DFT results

[rev-vdW-DF2] herzenbergite (tin(II) sulfide), ε_[001] = -0.5%, uniaxial: cell volume per atom = 25 Å^3/atom; vs measured: unstrained SnS (Pnma): volume 24.31 Å³/atom (diffraction)